{"formula": "rock-salt cadmium sulfide", "sg": "No. 225", "xc": "GGA-PBEsol", "remark": "doubtful: the gap is so narrow that the bands may be crossed or inverted", "calculated band gap [eV]": 0.1, "lab value": "CdS (hexagonal): band gap = 2.5 eV (direct, bulk)"}
{"formula": "rhombohedral barium titanate", "sg": "No. 160", "xc": "HSE", "calculated band gap [eV]": 3.7, "lab value": "BaTiO3 (P4mm): band gap = 3.3 eV (n-type)"}
{"formula": "cubic Sr2TiFeO6", "sg": "No. 225", "xc": "AM05", "calculated band gap [eV]": 0.0}
{"formula": "monoclinic GeSiN2O", "sg": "No. 4", "case": "[010] axis strained uniaxially by +1%", "xc": "optB88-vdW", "calculated band gap [eV]": 3.7}
{"formula": "MgZn3O4", "sg": "P3m1", "case": "+1.5% uniaxial strain along [0001]", "xc": "PBEsol0", "calculated band gap [eV]": 3.5, "lab value": "MgZn3O4 (alloy, P63mc): band gap = 3.83 eV (film, optical absorption)"}
{"formula": "SnPbO3", "sg": "Amm2", "xc": "HSE", "calculated band gap [eV]": 3.0, "lab value": "SnPbO3 (Fd-3m): band gap = 2.8 eV (powder, UV-vis diffuse reflectance)"}
{"formula": "CdZn4O5", "sg": "R3m", "case": "on the lattice of MgZn4O5", "xc": "GGA-PBE", "calculated band gap [eV]": 0.2}
{"formula": "monoclinic LiNbSe3", "sg": "No. 12", "xc": "LAK", "calculated band gap [eV]": 0.0}
{"formula": "RuAl2", "sg": "Fddd", "case": "+2% uniaxial strain along [100], other dimensions held", "xc": "r²SCAN0", "calculated band gap [eV]": 1.4, "lab value": "unstrained RuAl2 (Fddd): band gap = 0.3 eV (polycrystal, 95% dense, Arrhenius fit of resistivity above 500 K)"}
{"formula": "tetragonal Pb2HfZrO6", "sg": "No. 123", "case": "pressure: 3 GPa", "xc": "r²SCAN", "calculated band gap [eV]": 2.9}
{"formula": "monoclinic Pb3Ti2SnO9", "sg": "No. 8", "case": "strained +4.5% in shear between [001] and [010]", "xc": "HSE", "calculated band gap [eV]": 3.7}
{"formula": "PbI2 (lead iodide)", "case": "nanosheet", "xc": "rSCAN", "calculated band gap [eV]": 2.9}
{"formula": "In2O3", "sg": "P-3m1", "xc": "HSE06@PBE", "calculated band gap [eV]": 2.1, "lab value": "In2O3 (Ia-3): band gap = 2.93 eV (single crystal, photoelectron spectroscopy)"}
{"formula": "PbCdSeTe", "sg": "R3m", "case": "-0.8% uniaxial strain along [0001]", "xc": "r²SCAN", "calculated band gap [eV]": 0.4}
{"formula": "Mg2Hg3S4Se", "sg": "R3m", "xc": "GGA-PBEsol", "calculated band gap [eV]": 0.5}
{"formula": "trigonal LaScO3 (lanthanum scandate)", "sg": "No. 156", "xc": "GW (G₀W₀@PBE)", "calculated band gap [eV]": 5.4, "lab value": "LaScO3 (Pnma): band gap = 6.0 eV (onset of optical conductivity)"}
{"formula": "tetragonal HfSi5N8", "sg": "No. 82", "xc": "PBE0@PBE", "calculated band gap [eV]": 5.5}
{"formula": "trigonal PbSi2C3", "sg": "No. 156", "case": "pressure: 1.5 GPa", "xc": "GW (G₀W₀@PBE)", "calculated band gap [eV]": 1.0}
{"formula": "monoclinic HfGe2TiO8", "sg": "No. 12", "case": "(010) in-plane biaxial strain of +2%, no out-of-plane cell relaxation", "xc": "GW (G₀W₀@PBE)", "calculated band gap [eV]": 3.0}
{"formula": "HfO2", "sg": "Pca21", "case": "+0.75% biaxial strain in the (001) plane", "xc": "DFT-LDA", "calculated band gap [eV]": 4.3, "lab value": "unstrained HfO2 (monoclinic, P21/c): band gap = 5.7 eV"}
{"formula": "Ti8Si5Ge3", "sg": "P2/m", "case": "+2% uniaxial strain along [001]", "xc": "GGA-PBEsol", "calculated band gap [eV]": 0.0}
{"formula": "Pb3GeSn2", "sg": "P3m1", "case": "at 6 GPa", "xc": "WC", "calculated band gap [eV]": 0.0}
{"formula": "vacancy-ordered double perovskite Rb2TiCl6", "sg": "Fm-3m", "xc": "rev-vdW-DF2", "calculated band gap [eV]": 2.1}
{"formula": "Ag3In4Sb", "sg": "Pm", "case": "+0.75% shear strain between [100] and [010]", "xc": "GGA-PBEsol", "calculated band gap [eV]": 0.0}
{"formula": "monoclinic W4S5Se3", "sg": "No. 8", "case": "25% unlike-species pairs, Cm ordering", "xc": "HSE06@PBE", "calculated band gap [eV]": 1.2}
{"formula": "cubic perovskite CaHfO3", "sg": "Pm-3m", "xc": "WC", "calculated band gap [eV]": 3.6}
{"formula": "cubic V2MnSi", "sg": "No. 225", "xc": "LDA (VWN)", "calculated band gap [eV]": 0.0}
{"formula": "2H-aluminum phosphide", "xc": "DFT-LDA", "calculated band gap [eV]": 1.8, "lab value": "AlP (phase not stated): band gap = 2.5 eV (indirect, at low temperature)"}
{"formula": "monoclinic Au3Bi2Sn", "sg": "No. 12", "xc": "LAK", "calculated band gap [eV]": 0.0}
{"formula": "tetragonal Li2PdBr4 (lithium tetrabromopalladate(II))", "sg": "No. 123", "xc": "GGA-PBE", "calculated band gap [eV]": 0.4}
{"formula": "fluorite titanium dioxide", "sg": "No. 225", "xc": "MS2", "calculated band gap [eV]": 1.6, "lab value": "TiO2 (TiO2(B)): band gap = 3.0 eV (n-type)"}
{"formula": "rhombohedral Ru4GeSi3", "sg": "No. 146", "case": "ε_biax = +3% in the (0001) plane", "xc": "r²SCAN+rVV10", "calculated band gap [eV]": 0.2}